Simulation summary

r2SCAN+rVV10 predicts that BiPo5Te4 [R-3m, no. 166] has a magnetization M of 0.00 Bohr magnetons per atom.
r2SCAN+rVV10 gives MoTe2 [R-3m, no. 166] (temperature: 300) a maximum directional lattice thermal conductivity at room temperature from the Boltzmann transport equation with r2SCAN of 26.06 W/(m·K), an isotropic average of the lattice thermal conductivity tensor at room temperature without isotopic disorder (phonon Boltzmann equation, r2SCAN meta-GGA) of 18.94 W/(m·K), a proportion of heat-carrying phonon scattering due to four-phonon interactions in an r2SCAN BTE calculation at room temperature of 3.6 %, a Λ_50 at room temperature (phonon BTE, r2SCAN) of 90.2 nm, an a-axis lattice thermal conductivity at room temperature (r2SCAN, phonon BTE) of 26.06 W/(m·K) and a lattice thermal cond. κ_latt ∥ b (T = 300 K, r2SCAN, Boltzmann eq.) of 26.06 W/(m·K). In experiments on MoTe2 (P63/mmc), the thermal conductivity is 19 W/(m K) (single crystal, in the basal plane, 300 K, beam-offset TDTR).
DFT-HSE06 predicts that CuO3Ta [R-3c, no. 167] (temperature: 300) has a κ_ph at room temperature along the most thermally conductive direction, from the BTE at the HSE06 level of 6.01 W/(m·K), an average lattice thermal conductivity without isotope scattering at room temperature from the Boltzmann transport equation using HSE06 of 5.36 W/(m·K), a four-phonon scattering fraction for heat-carrying phonons at room temperature (BTE, HSE06) of 17.5 %, a κ-weighted median phonon MFP (HSE06, BTE, 300 K) of 9.5 nm, a phonon thermal conductivity along a at room temperature from the BTE with HSE06 force constants of 5.00 W/(m·K) and a lattice thermal conductivity κ_b at room temperature from HSE06 BTE calculations of 5.00 W/(m·K).
r2SCAN+rVV10 gives zincblende PoZn a ρ of 7.33 g/cm³, a decomposition energy (negative if stable) of -260 meV/atom and an energy of cohesion of 2.34 eV/atom. In experiments on it, the density is 7.2 g/cm³ (sphalerite).
optB86b-vdW gives N3Y4 [R-3m, no. 166] a magnetization M of 0.00 Bohr magnetons per atom.
Boltzmann transport at a constant relaxation time (r2SCAN's bands fitted to HSE06's, without spin-orbit coupling) predicts that TlCuHfSe3 [Cmcm] (temperature: 600, bands: hse06, doping: 19) has a S (n_e = 10¹⁹ cm⁻³, T = 600 K, constant τ) of -486 μV/K, an electron inertial (conductivity) effective mass at 600 K for n = 10¹⁹ cm⁻³ of 0.61 m₀, an electron Fermi-surface complexity factor (carrier density 10¹⁹ cm⁻³, T = 600 K) of 6.8, a (S²σ)_max for electron doping (CRTA, τ = 10 fs, T = 600 K) of 52.5 μW/(cm K²), an n-type PF_max (best axis, 600 K, τ = 10 fs) of 150.4 μW/(cm K²) and an n-type power factor anisotropy at 600 K (best-axis peak over worst-axis value at the same doping) of 48.0.
r2SCANh, of the electrons alone, at long wavelengths gives As2OSr4 [I4/mmm, no. 139] a birefringence of 0.077 and a RI of 2.528.
r2SCAN+rVV10 predicts that LiMg4Cu4Ge4 [P-42m] has a bulk modulus B_0 of 81 GPa.
DFT-r2SCAN gives the (210) surface of MnGe2O6 [Pnnm] (remark: may be polar) a specific surface energy of 1.34 J m⁻².
r2SCAN+U predicts that FeMgO7P2 [P-1, no. 2] has an elastic shear modulus of 59 GPa and a Young's modulus E of 151 GPa.
r2SCANh predicts that ZnSiSb2 [I-42d] has an optical dielectric constant of 12.95, a lowest Γ-point optical vibrational wavenumber of 62 1/cm and a max. Gamma-point phonon frequency (incl. LO/TO splitting) of 352 1/cm.
AMSET without the carriers' screening of phonons (r2SCAN's bands fitted to HSE06's, with spin-orbit coupling) gives SnTe3Zr [Fddd, no. 70] (temperature: 600, bands: hse06, carriers: holes, doping: 19) a p-type Seebeck coefficient S (10¹⁹ cm⁻³, 600 K, AMSET) of 415 μV/K, a p-type PF_max (AMSET, 600 K) of 15.2 μW/(cm K²), a maximum p-type power factor along the best axis at 600 K from AMSET of 21.9 μW/(cm K²), a thermoelectric power factor (PF) anisotropy ratio, best/worst axis, with hole doping optimized for the best axis (AMSET, T = 600 K) of 3.0 and a p-type zT_max at 600 K for an assumed κ_lat of 0.69.
DFT-r2SCAN gives a (100) slab of Nb2Ta13 [P4_2/mnm, no. 136] a specific surface energy of 2.77 J m⁻².
DFT-r2SCAN gives Os2Si [Fm-3m] a magnetization M of 0.00 Bohr magnetons per atom.
DFT-r2SCAN predicts that Ca3LaTi4N8 [Cmm2] has a volume of 13.4 Å3/atom.
DFT-HSE06 predicts that CsGeHgK [Ama2, no. 40] has a theoretical E_g^dir of 0.95 eV.
DFT-HSE06 predicts that BiLaO4Th2 [P4/mmm, no. 123] has a magnetization M of 0.00 Bohr magnetons per atom.
r2SCAN+DMFT at 600 K with a fixed double counting gives YFe2B2 [I4/mmm] (double counting: fixed, bands: r2scan, kelvin: 600) a relative change in ρ at one-tenth of the assumed scattering rate of 44 % and an electronic thermal conductivity κ_e in the paramagnetic state at 600 K from DMFT of 18.6 W/(m·K).
DFT-HSE06 predicts that Zr3TiO8 [P21/c] has a theoretical E_g^dir of 4.26 eV.
r2SCAN+U gives MgNb2O4 [Pnnm] a magnetization M of 0.00 Bohr magnetons per atom.
DFT-r2SCAN predicts that Pb4Lu2O7 [I4] (no spin) has an E_f of -2.20 eV/atom.
DFT-HSE06 gives BaSe3 [P-42_1m, no. 113] a theoretical E_g^dir of 1.99 eV. Experimentally, it has a smallest direct gap of 1.7 eV (powder, optical absorption edge).
r2SCAN, with independent particles gives Cu3Mn3S8 [R-3m] an extinction coefficient κ of the film at a wavelength of 365 nm of 1.87 and a n_film(365 nm) of 1.97.
DFT-r2SCAN predicts that the (102) surface of In16O17 [I-4m2] (remark: may be polar) has a specific surface energy of 0.77 J m⁻².
r2SCAN+rVV10 predicts that AsGaHgS [Pmn2_1, no. 31] has an E_f of -0.36 eV/atom.
r2SCAN+U, with HSE06's ε∞ predicts that Na6SrCaFe4(PO4)6 [R-3] has a low-frequency dielectric constant of 11.1.
DFT-r2SCAN predicts that C3ScW2 [P6_3/mmc, no. 194] has an α²F-weighted log-average phonon energy from r2SCAN of 25.6 meV, an intrinsic London penetration depth calculated with r²SCAN of 76 nm, a clean-limit coherence length (r2SCAN) of 25 nm, a r2SCAN superconducting gap anisotropy on the Fermi surface of 20 % and a twice the first moment of the Eliashberg function α²F(ω) in r2SCAN of 1245 meV².
DFT-r2SCAN gives Cu2V6O15 [P-1] an E_f of -2.29 eV/atom.
DFT-r2SCAN gives the (110) surface of Fe2NiBe2Ga [P4/mmm] a specific surface energy of 2.08 J m⁻².
the Boltzmann equation for a metal (r2SCAN, scaled by Ziman's formula, with PBEsol's spin-orbit correction) predicts that C49 HfSi2 [Cmcm] (spin-orbit: if heavy) has a Ziman resistivity ρ_e-ph at T = 77 K (r²SCAN plus SOC correction, if any) of 1.94 μΩ·cm.
DFT-r2SCAN gives BeF4LiNa [Pnma, no. 62] an E_f of -3.29 eV/atom.
DFT-HSE06 gives NiO8Pd3 [P-3m1, no. 164] a theoretical band-gap energy of 2.54 eV.